Calculated properties

When AgGaTe2 (I-42d) is measured, the formation enthalpy is -140.2 kJ/mol, or -0.3633 eV/atom.
Task: estimate the revPBE result for silver gallium ditelluride in #122.
Answer: formation energy -0.32 eV per atom

When K2Ti6O13 (C2/m) is measured, the volume is 12.73 Å³/atom (diffraction).
Task: estimate the optB86b-vdW result for jeppeite (potassium hexatitanate) in #12.
Answer: volume 12.7 Å³ per atom

Q: What does DFT (PBEsol) give for wolframite-type magnesium wolframate in #13?
A: The isotropic shear modulus is 64.7 GPa, the isotropic Young's modulus is 169 GPa, the isotropic Poisson's ratio is 0.303, the elastic constant C11 is 218 GPa, the elastic constant C12 is 99.9 GPa and the elastic constant C13 is 99.7 GPa.

As measured, NiCr2O4 (Fd-3m) has a C11 of 252 GPa (spinel), a C12 of 140 GPa (spinel) and a C44 of 83.5 GPa (spinel).
Task: estimate the DFT (r2SCAN) result for NiCr2O4 in Fd-3m (remark: in the listed cell's axes, as a mean over any domains of the calculated I4_1md structure).
Answer: elastic constant C11 260 GPa, elastic constant C12 168 GPa, elastic constant C13 168 GPa, elastic constant C33 260 GPa, elastic constant C44 77.9 GPa and elastic constant C66 77.9 GPa

In the lab, Ti2Ag (I4/mmm) shows a formation enthalpy of -6.901 kJ/mol, or -0.02384 eV/atom (powder, direct synthesis calorimetry).
Task: estimate the rev-vdW-DF2 result for Ti2Ag in #139.
Answer: formation energy -0.07 eV per atom

Measurements on Cs5P5Se12 (P-4) find an optical gap of 2.17 eV (approximate, absorption edge).
Task: estimate the G₀W₀@r2SCAN result for Cs5P5Se12 in P-4 (on the r2SCAN+rVV10 structure).
Answer: computed band gap 2.86 eV

Task: estimate the r2SCAN+U+rVV10 result for CdI2-type cobaltous bromide.
Answer: isotropic shear modulus 13.6 GPa, isotropic Young's modulus 34.6 GPa, isotropic Poisson's ratio 0.275, elastic constant C11 74.3 GPa, elastic constant C12 25.7 GPa and elastic constant C13 9.4 GPa

When ZnGeP2 (I-42d) is measured, the formation enthalpy is -96.7 kJ/mol.
Task: estimate the hybrid DFT (HSE06) result for chalcopyrite ZnGeP2 in I-42d.
Answer: formation energy -0.28 eV per atom

Task: estimate the r2SCAN+rVV10 result for Rh2TiSn in #139.
Answer: volume 15.4 Å³ per atom

Experimentally, HoPO4 (I41/amd) has a formation enthalpy of -3.406 eV/atom (powder, 298.15 K, oxide-melt solution calorimetry).
Q: What does hybrid DFT (HSE06) give for zircon-type holmium(III) phosphate?
A: The formation energy is -3.20 eV per atom.

Q: What does hybrid DFT (HSE06) give for thallium titanyl phosphate in #33?
A: The static dielectric constant is 22.3.

Task: estimate the revPBE result for BiMnO3 in C2/c.
Answer: formation energy -1.27 eV per atom